C6H7K2NO9S (P-1): calculated and measured properties

### Volume
| source | value | notes |
|---|---|---|
| r2SCAN+rVV10 | 11.4 Å³/atom | calculated |
| experiment | 11.80 Å³/atom | 133 K, diffraction |